First-principles data

lithium cadmium fluoride (LiCdF<sub>3</sub>) in Pm-3m, no. 221 by BLYP -> B<sub>0</sub> 51 GPa
rock-salt LiBr in Fm-3m by MACE-MPA-0 (machine-learned potential) -> V/N 21.1 Å3/atom [observed: volume 20.81 Å³/atom (diffraction)]
TiSiO<sub>4</sub> (titanium orthosilicate) in Cmmm, no. 65 by LDA+U -> V/N 8.9 Å3/atom
ZrN in P63/mmc by r2SCAN (remark: doubtful) -> mean magnitude of the group velocity on the Fermi surface 4.651 10⁵ m/s